We ran rVV10 on C28H14O6 [No. 14] and found that its average volume per atom is 9.7 Å3/atom. Experiment gives it a volume of 10.24 Å³/atom (diffraction). We ran r2SCAN on NaLaTi2O6 [P4/mmm] and found that its average volume per atom is 11.7 Å3/atom. We ran SevenNet-l3i5 (machine-learned potential) on Ba2ScFeO6 [No. 123] (P4/mmm-ordered, unlike-pair fraction 67%) and found that its average volume per atom is 13.8 Å3/atom. When cubic bismuth stannate ((110) in-plane biaxial strain of +2%) is calculated with PBEsol, the average volume per atom is 14.0 Å3/atom. We ran rigid-ion Morse (force field) on Zn3MnO4 [No. 47] and found that its average volume per atom is 9.5 Å3/atom. We ran MACE-MPA-0 (machine-learned potential) on Sn2HfPbO6 [No. 99] and found that its average volume per atom is 14.4 Å3/atom. When LaOsSbO6 [No. 149] is calculated with r2SCAN, the average volume per atom is 14.0 Å3/atom. We ran HISS on Fe5In [No. 65] (remark: doubtful) and found that its average volume per atom is 14.7 Å3/atom.